Simulation summary

TiCoNi₂Al₂(010) surface (space group No. 65), film thickness 18.6 Å by optPBE-vdW -> workfunction 4.93 eV
MgLaAgSi₂(100) surface (space group No. 119), film thickness 4.2 Å by PBEsol+D3 (remark: doubtful: it includes the strain energy of another functional's geometry) -> surface energy 1.47 J m-2
TiRu3RhAl3 (space group P4mm), (110) surface, 10.6 Å film by hybrid DFT (HSE06) -> calculated band-gap energy 0.00 eV
Sc₃SiN (space group No. 127) by DFT (r2SCAN) -> volume per atom 16.3 Å³/atom
Ta₂CrRu (space group No. 225), neutral Ru-on-Ta antisite, 32-atom host supercell, chemical potentials taken from the elemental phases by DFT (LDA) -> ΔEf 1.69 eV
Ba₂Sc₂Sb₂P(100) surface (space group No. 139), film thickness 9.8 Å by r2SCAN+SOC -> average DOS within approximately ±0.2 eV of the Fermi level 0.744 states/eV per atom
Y2Pt3AlSi4 (space group P-4m2), neutral Pt vacancy (4-fold site), 30-atom cell, from the pure elements by DFT (PBEsol) -> ΔEf 3.33 eV
BiSb₅SeTe₈ (space group No. 8) by PBEsol+D3(BJ) (remark: doubtful: the gap is so narrow that the bands may be inverted) -> average electron effective mass 0.12 m_e
MoTe₂ (space group No. 187) by EV93 -> hole effective mass mh* harmonically averaged over directions 0.902 m_e
MnGe₂ (space group No. 140) by r2SCAN+rVV10 -> volume per atom 14.8 Å³/atom
Hf4VC5 (space group I4/mmm), (001) surface, 11.2 Å film by DFT (r2SCAN) -> average DOS within approximately ±0.2 eV of the Fermi level 0.253 states/eV per atom
Mn₂CoZn (space group No. 99) by DFT (PBEsol) (remark: doubtful) -> total magnetic moment per atom 0.35 μB/atom
Sr₂LaAg₆ (space group No. 191) by HISS -> average DOS within approximately ±0.2 eV of the Fermi level 0.428 states/eV per atom
LiWF₆ (space group No. 225), Na incorporated on the Li sublattice, substitution level 1/4 by BEEF-vdW (remark: doubtful: the average over energy may be far from the value at the Fermi level itself, and can even change the other way) -> average DOS within approximately ±0.4 eV of the Fermi level 1.021 states/eV per atom
TiO (space group P-62m), Ag substituting for Ti (3-fold site), 1 in 18 by PBEsol+DMFT -> maximum long-time d-shell magnetic moment in the paramagnetic phase 0.110 Bohr magnetons, largest equal-time local magnetic moment of any d shell 1.486 Bohr magnetons
Pd5Se (space group C2/m), (010) surface, 8.7 Å film by HISS -> workfunction 5.12 eV
ZrMnZn₃Cu (space group No. 160) by DFT (PBEsol) -> volume per atom 14.1 Å³/atom
Lu₂Si₂O₇ (space group No. 12), La incorporated on the Lu sublattice, substitution level 1/6 by DSH -> calculated largest gap near EF 8.493 eV, calculated ε(lowest unoccupied) − ε(highest occupied) 8.493 eV; vs experimental value: undoped Lu2Si2O7 (C2/m): optical gap = 7.15 eV (10 K, exciton peak in synchrotron VUV luminescence excitation)
AuBiTe, thin film exposing the (001) face, roughly 10 angstroms thick, using the ordered phase's crystallographic axes by DFT (LDA) -> average DOS within approximately ±0.2 eV of the Fermi level 0.379 states/eV per atom
V₂WMoSi₈ (space group No. 10), Hf incorporated on the vanadium sublattice (site 2 of 2), substitution level 1/4 by r2SCAN+SOC -> substitution energy E_sub 0.83 eV
Mg₃La₄Ag (space group No. 123), Hg incorporated on the Ag sublattice, substitution level 1/4 by PET-MAD-S 1.6 (machine-learned potential) -> substitution energy E_sub -0.68 eV
Mg₅SSe₄(010) surface (space group No. 71), film thickness 10.8 Å by hybrid DFT (HSE06) -> surface energy 0.35 J m-2
NiAu(100) surface (space group No. 129), film thickness 11.3 Å by DFT (r2SCAN) -> surface energy 1.41 J m-2
ThC, thin film exposing the (001) face, ≈8-Å-thick layer by hybrid DFT (HSE06) -> calculated band-gap energy 0.00 eV